Calculated properties

1. CdPbO2 [P21/m]: r2SCAN hole mass (harmonic mean over directions) 0.878 m_e
2. InGa₃Se₄ [P3m1]: LDA volume 24.9 Å³ per atom
3. Pt₃Au₅ [P4mm]: r2SCAN density of states within about 0.2 eV of the Fermi level 0.609 states/eV per atom
4. A15 Ta₃Si, +3% strain applied along the [110] axis: PET-OMat-S (machine-learned potential) volume 17.1 Å³ per atom
5. RbGaH4 [I-4m2], +3% shear strain between [001] and [110]: HSE06@PBE calculated smallest direct gap 4.938 eV
6. Cu₂In₃Sn [Amm2], external pressure of 3 GPa: r2SCAN volume 19.9 Å³ per atom
7. TaVCN [Pmm2], -0.75% strain applied along the [100] axis: PBE density of states within about 0.2 eV of the Fermi level 0.674 states/eV per atom, energy relative to the unstrained cell 1.329 meV/atom, uniaxial stress, positive in tension -5.536 GPa
8. MgGeSn₂O₆ [R3]: MACE-MPA-0 (machine-learned potential) (remark: without LO-TO splitting) highest zone-center phonon frequency 598 cm⁻¹
9. CdHg2STe2 [P3m1]: PBEsol calculated band gap 0.00 eV
10. galaxite (MnAl₂O₄), under biaxial strain of -2.4% in the (001) plane: PBEsol largest spin moment on one atom 3.791 μB, energy relative to the unstrained cell 9.311 meV/atom, mean in-plane stress, positive in tension -6.384 GPa [measured: unstrained MnAl2O4 (cubic, Fd-3m): ordered moment 3.91 μB (for Mn, 4.2 K)]
11. CdZnIn₄O₈ [F4̄3m], +1.5% strain applied along the [001] axis: MS2 calculated band gap 1.24 eV
12. Ge₃C [P4̄m2]: PBE shear modulus (Hill average) 60.74 GPa, Young's modulus (Hill average) 148.7 GPa, elastic constant C11 156.9 GPa, elastic constant C12 55.47 GPa, elastic constant C13 54.81 GPa, elastic constant C33 165.6 GPa
13. ScInN₂ [Pmn2₁]: LDA mean electron effective mass 0.34 electron masses
14. V₇Co₆B₂C₆ [P6/m]: PBE formation energy -0.11 eV per atom
15. PbAs₂S₄ [Pnma]: PBE calculated smallest direct gap 0.934 eV
16. SnTeO₅ [Pnma]: PBE+D3(BJ) (remark: doubtful: it includes the strain energy of another functional's geometry) formation energy -0.96 eV per atom
17. Ga₂AlAs₃ [I4̄m2], +2% strain applied along the [110] axis: TPSS volume 23.5 Å³ per atom
18. In₂Ga₂NSb₃ [R3m]: MACE-MPA-0 (machine-learned potential) lowest optical phonon at the zone centre (negative if imaginary) 28.10 cm⁻¹
19. LiIn₃ [Pm3̄m]: PW91 bulk modulus 31 GPa
20. Zn2SSe [F-43m]: optB88-vdW formation energy -0.89 eV per atom
21. orthorhombic LaYO₃ [Pnma], Pnma symmetry before optimization: r2SCAN density 6.003 g/cm³, mean distance to the nearest neighbour 2.276 Å, lattice constant a 6.087 Å, lattice constant b 8.525 Å, lattice constant c 5.881 Å, shortest distance from Y to another atom 2.241 Å [measured: a = 6.086, b = 8.511, c = 5.89 Å (powder, diffraction, on the paper's own axes)]
22. Sn₃Si₃C₄Ge₂ [P3m1]: PBE formation energy 0.44 eV per atom
23. ZnSiO3 [Ibam], -0.75% uniaxial strain along [100]: PBE calculated smallest direct gap 3.661 eV
24. TaNb₃P₄ [Pmmm]: PBEsol formation energy -0.64 eV per atom